C4H9NO2S (P-1): theory against experiment

Volume
- calculated, r²SCAN+D3(BJ)-ATM: 8.552 Å³/atom
- calculated, HSE06+D3: 8.645 Å³/atom
- calculated, r²SCAN+rVV10: 8.43 Å³/atom
- lab: 8.77 Å³/atom (120 K, diffraction)
- lab: 8.82 Å³/atom (195 K, diffraction)
- lab: 8.86 Å³/atom (235 K, diffraction)